Benchmark for C4H12Cu3N20 (P-1)

### Volume
| source | value | notes |
|---|---|---|
| r²SCAN+rVV10 | 10.22 Å³/atom | calculated |
| measured | 11.03 Å³/atom | 298 K, diffraction |